DFT results

| Formula | Symmetry | Case | Theory | Remark | Result | experiment |
|---|---|---|---|---|---|---|
| Zn2GeHfO6 | R3 | +0.8% biaxial strain in the (0001) plane | PET-OMat-S+D3(BJ) (machine-learned potential) | - | strain energy E<sub>s</sub> 1.595 meV/atom; ⟨σ<sub>∥</sub>⟩ (tension positive) 2.949 GPa | - |
| trigonal Te | - | +1.6% uniaxial strain along [11-20] | GGA-PBEsol | - | strain energy E<sub>s</sub> 0.583 meV/atom; σ (uniaxial, tension positive) 0.464 GPa | - |
| CuILuP | No. 156 | - | GGA-PBEsol | - | hole effective mass m<sub>h</sub>* harmonically averaged over directions 0.803 m0 | - |
| sperrylite (As<sub>2</sub>Pt) | - | - | r²SCAN | - | K<sub>0</sub> 154 GPa | bulk modulus 220 GPa (high-pressure equation of state) |
| O<sub>6</sub>Pb<sub>2</sub>TaZr | No. 123 | - | GGA-PBEsol | - | lattice parameter a 4.096 Å; length of lattice vector c 8.188 Å; ρ 9.461 g/cm³; mean nearest-neighbor separation 2.193 Å | - |
| 2H delafossite AlCuO<sub>2</sub> | - | - | GGA-PBEsol | without LO-TO splitting | highest Γ-point phonon frequency 843 1/cm | AlCuO2 (delafossite 3R, R-3m): highest zone-centre phonon 773 cm⁻¹ (powder, 300 K, Raman spectroscopy) |
| NaNbO<sub>3</sub> | No. 160 | - | GGA-PBE | - | ρ 4.275 g/cm³; mean nearest-neighbor separation 2.024 Å; lattice parameter a 5.628 Å; length of lattice vector c 6.963 Å; average Na-site bond length (12 nearest neighbors) 2.837 Å | NaNbO3 (orthorhombic, Pbcm): density 4.55 g/cm³ |
| Cr<sub>3</sub>O<sub>8</sub>Sn | No. 12 | at 9 GPa | r²SCAN | - | calculated bandgap 0.00 eV | - |
| MoP<sub>2</sub> | No. 12 | +2.25% shear strain between [010] and [001] | GGA-PBE | - | average DOS within approximately ±0.2 eV of the Fermi level 0.245 states/eV per atom; strain energy E<sub>s</sub> 2.001 meV/atom; stress in shear 1.916 GPa | - |
| cubic BP | - | -1.5% uniaxial strain along [111] | PET-OMat-S (machine-learned potential) | - | strain energy E<sub>s</sub> 3.253 meV/atom; σ (uniaxial, tension positive) -5.840 GPa | - |
| Ga<sub>4</sub>SSe<sub>3</sub> | - | two-dimensional structure | WC | doubtful | ionization energy 5.81 eV | - |
| Co<sub>2</sub>MnNi | No. 99 | - | PET-OMat-S (machine-learned potential) | - | K<sub>0</sub> 148 GPa | - |
| AgAu<sub>4</sub>CuSn<sub>6</sub> | No. 156 | +1% uniaxial strain along [0001] | revPBE | - | average DOS within approximately ±0.4 eV of the Fermi level 0.336 states/eV per atom | - |
| Cl<sub>2</sub>F<sub>2</sub>PbSn | No. 99 | - | PET-MAD-S 1.6 (machine-learned potential) | - | lowest zone-center optical phonon frequency (negative if imaginary) -81.07 1/cm | - |
| 15R-SZn | - | - | HSE | - | calculated minimum direct band gap 3.501 eV | SZn (sphalerite, F-43m): band gap 3.6 eV |
| AsNb<sub>4</sub>P<sub>3</sub> | No. 9 | Cc order with 50% unlike pairs | GGA-PBE | - | ρ 6.817 g/cm³; mean nearest-neighbor separation 2.550 Å; lattice parameter a 9.558 Å; cell parameter along the b axis 9.558 Å; length of lattice vector c 6.231 Å; β (conventional cell) 112.6 degrees | - |
| Ba2TiSi2O8 | P4bm | -2.25% biaxial strain in the (100) plane | PET-MAD-S 1.6 (machine-learned potential) | - | strain energy E<sub>s</sub> 6.581 meV/atom; ⟨σ<sub>∥</sub>⟩ (tension positive) -3.259 GPa | - |
| double perovskite AgCl<sub>6</sub>Rb<sub>2</sub>Sb | - | - | TPSS | - | hole effective mass m<sub>h</sub>* harmonically averaged over directions 0.412 m0 | - |
| zinc-blende AlAs | - | -3% biaxial strain in the (001) plane | GGA-PBEsol | - | strain energy E<sub>s</sub> 14.78 meV/atom; ⟨σ<sub>∥</sub>⟩ (tension positive) -3.552 GPa | - |
| K6ZnS4 | P63mc | +1.5% uniaxial strain along [11-20], other dimensions held | r²SCAN | - | effective mass of electrons 0.41 m0 | - |
| Ag<sub>5</sub>AuIn<sub>2</sub> | No. 21 | +1.6% uniaxial strain along [010], other dimensions held | GGA-PBEsol | - | σ (uniaxial, tension positive) 2.076 GPa | - |
| In<sub>3</sub>N<sub>4</sub>Sc | No. 156 | on the lattice of In3AlN4 | GGA-PBEsol | - | hole effective mass m<sub>h</sub>* harmonically averaged over directions 0.337 m0 | - |
| antiferrodistortive O<sub>3</sub>SrTi | - | -3% biaxial strain in the (001) plane, other dimensions held | AM05+U | doubtful | hole effective mass m<sub>h</sub>* harmonically averaged over directions 1.676 m0 | - |
| anatase O<sub>2</sub>Ti | - | -2.25% uniaxial strain along [001] | GGA-PBE | - | lowest zone-center optical phonon frequency (negative if imaginary) 110.0 1/cm; ε<sub>∞</sub> (isotropic average) 6.734; zero-frequency electronic refractive index (directional average) 2.595; birefringence Δn (n<sub>e</sub> − n<sub>o</sub>) -0.103 | unstrained O2Ti (anatase, I41/amd): electronic permittivity 6.25 (at 600 nm), refractive index 2.54 (at 589 nm, mean of principal indices), size of the birefringence 0.073 (at 589 nm) |
| Br<sub>3</sub>Cl<sub>3</sub>Cs<sub>2</sub>Sn<sub>2</sub> | No. 8 | - | MACE-MPA-0 (machine-learned potential) | - | G<sub>VRH</sub> 7.37 GPa; VRH-averaged elastic modulus E 18.43 GPa; VRH Poisson's ratio 0.251; v<sub>L</sub> (polycrystal) 2.478 km/s; speed of sound (shear waves, polycrystal) 1.429 km/s; θ<sub>D</sub> from elastic constants 139.2 K | - |
| SnSi4C5 | R3m | -1% biaxial strain in the (0001) plane | SevenNet-l3i5 (machine-learned potential) | - | strain energy E<sub>s</sub> 3.666 meV/atom; ⟨σ<sub>∥</sub>⟩ (tension positive) -5.111 GPa | - |
| D019 Fe<sub>3</sub>Sn | No. 194 | +1% biaxial strain in the (0001) plane | PET-OMat-S (machine-learned potential) | - | strain energy E<sub>s</sub> 2.121 meV/atom; ⟨σ<sub>∥</sub>⟩ (tension positive) 2.293 GPa | - |
| Hg2SeTe | P3m1 | - | PET-OMat-S (machine-learned potential) | without LO-TO splitting | highest Γ-point phonon frequency 146 1/cm | - |
| cubic perovskite AlLaO<sub>3</sub> | - | +1.2% biaxial strain in the (111) plane | GW (G0W0 from PBE) | - | calculated minimum direct band gap 4.843 eV | unstrained AlLaO3 (R-3c): band gap 5.6 eV (single crystal, optical measurement) |
| rock-salt SrTe | No. 225 | +1.5% biaxial strain in the (001) plane | HSE06@PBE | - | calculated bandgap 2.46 eV | unstrained SrTe (Fm-3m): smallest direct gap 3.6 eV (optical spectroscopy) |
| Ge<sub>3</sub>HfO<sub>8</sub> | No. 12 | - | HSE06@PBE | - | calculated minimum direct band gap 3.844 eV | - |
| rhombohedral Ba<sub>2</sub>BiO<sub>6</sub>Ta | - | -2% biaxial strain in the (0001) plane | r²SCAN | - | effective mass of electrons 0.51 m0 | - |